{"formula": "C30H15IN9", "sg": "P1", "case": "at 3 GPa", "expt.": "C30H15IN9 (P1): a = 7.168, b = 7.629, c = 13.68 Å (single crystal, 293 K, single-crystal X-ray diffraction, on the paper's own axes)", "xc": "rVV10", "lattice constant a [Å]": 6.528, "lattice constant b [Å]": 7.097, "lattice constant c [Å]": 13.47, "density [g/cm³]": 1.858, "mean distance to the nearest neighbour [Å]": 1.186, "shortest distance from I to its first shell of neighbours [Å]": 2.095}